{"formula": "B2 AuZn", "xc": "PBEsol", "electronic DOS in a window of about ±0.2 eV centered on the Fermi energy [states/eV per atom]": 0.238, "avg. Fermi velocity vF [10⁵ m/s]": 14.54, "direction-averaged Drude plasma frequency [eV]": 9.475, "direction-averaged resistivity scaling figure of merit (ρ0λ) [10⁻¹⁶ Ω m²]": 8.184}
{"formula": "trigonal Hf₂MoCN₂", "sg": "P3m1, trigonal", "case": "-0.5% biaxial strain in the (0001) plane", "xc": "revPBE", "electronic DOS in a window of about ±0.2 eV centered on the Fermi energy [states/eV per atom]": 0.347}
{"formula": "trigonal CaAl₂Ge₂", "sg": "P3̄m1, trigonal", "case": "-0.8% uniaxial strain along [0001]", "xc": "PBE", "electronic DOS in a window of about ±0.2 eV centered on the Fermi energy [states/eV per atom]": 0.118, "strain energy Es [meV atom⁻¹]": 0.393, "axial stress under uniaxial loading (tensile positive) [GPa]": -0.672}
{"formula": "orthorhombic Cu₂SBr₂", "sg": "Pmmm, orthorhombic", "xc": "r²SCAN+D4", "electronic DOS in a window of about ±0.2 eV centered on the Fermi energy [states/eV per atom]": 0.910}
{"formula": "rock salt TiC", "experiment": "shear modulus = 193 GPa (298 K), Young's modulus = 462 GPa (298 K, average value), C11 = 513 GPa (single crystal, 298 K), C12 = 113 GPa", "xc": "PBE", "electronic DOS in a window of about ±0.2 eV centered on the Fermi energy [states/eV per atom]": 0.151, "avg. Fermi velocity vF [10⁵ m/s]": 5.674, "arithmetic mean of the Voigt and Reuss shear moduli [GPa]": 180.2, "polycrystalline Young's modulus (Hill) [GPa]": 436.0, "elastic constant C11 [GPa]": 512.6, "elastic constant C12 [GPa]": 119.1}
{"formula": "orthorhombic Ta₂NbSi₆", "sg": "C222, orthorhombic", "case": "+2% biaxial strain in the (001) plane", "xc": "RPBE", "electronic DOS in a window of about ±0.2 eV centered on the Fermi energy [states/eV per atom]": 0.326}
{"formula": "Bi2Te3-type In₂Te₃", "sg": "R3̄m, rhombohedral", "case": "-1.2% biaxial strain in the (0001) plane", "xc": "r²SCAN+D3(BJ)", "electronic DOS in a window of about ±0.2 eV centered on the Fermi energy [states/eV per atom]": 0.225}
{"formula": "tetragonal TaWCo₆", "sg": "P4/mmm, tetragonal", "xc": "PBEsol", "electronic DOS in a window of about ±0.2 eV centered on the Fermi energy [states/eV per atom]": 0.939}
{"formula": "WReS4", "sg": "P-6m2", "xc": "PBE", "electronic DOS in a window of about ±0.2 eV centered on the Fermi energy [states/eV per atom]": 0.628, "largest on-site spin moment [μ_B]": 0.000}
{"formula": "orthorhombic ZnSiN₂", "sg": "Ima2, orthorhombic", "xc": "SCAN", "remark": "doubtful", "electronic DOS in a window of about ±0.2 eV centered on the Fermi energy [states/eV per atom]": 0.027}
{"formula": "GeC", "sg": "Imm2", "xc": "LDA", "remark": "doubtful", "electronic DOS in a window of about ±0.2 eV centered on the Fermi energy [states/eV per atom]": 0.320}
{"formula": "tetragonal ZrVN₂", "sg": "P4/mmm, tetragonal", "xc": "PBE", "electronic DOS in a window of about ±0.2 eV centered on the Fermi energy [states/eV per atom]": 0.708, "avg. Fermi velocity vF [10⁵ m/s]": 3.870}
{"formula": "Ti5C2N3", "sg": "R-3m", "case": "-2% biaxial strain in the (0001) plane", "xc": "PBEsol", "electronic DOS in a window of about ±0.2 eV centered on the Fermi energy [states/eV per atom]": 0.315, "strain energy Es [meV atom⁻¹]": 15.20, "average in-plane stress (tensile positive) [GPa]": -13.04}
{"formula": "trigonal CrMoN₂", "sg": "P3̄m1, trigonal", "case": "+0.75% uniaxial strain along [1-100]", "xc": "PBE", "electronic DOS in a window of about ±0.2 eV centered on the Fermi energy [states/eV per atom]": 0.659, "avg. Fermi velocity vF [10⁵ m/s]": 4.471}
{"formula": "orthorhombic TiTaNbN₃", "sg": "Imm2, orthorhombic", "case": "+3.6% biaxial strain in the (010) plane", "xc": "PBEsol", "electronic DOS in a window of about ±0.2 eV centered on the Fermi energy [states/eV per atom]": 0.403, "strain energy Es [meV atom⁻¹]": 52.27, "average in-plane stress (tensile positive) [GPa]": 20.37}
{"formula": "hexagonal AgZn₃", "sg": "P6̄m2, hexagonal", "case": "+1.2% biaxial strain in the (0001) plane", "xc": "PBE+D4", "remark": "doubtful", "electronic DOS in a window of about ±0.2 eV centered on the Fermi energy [states/eV per atom]": 0.214, "avg. Fermi velocity vF [10⁵ m/s]": 11.98, "strain energy Es [meV atom⁻¹]": 2.160}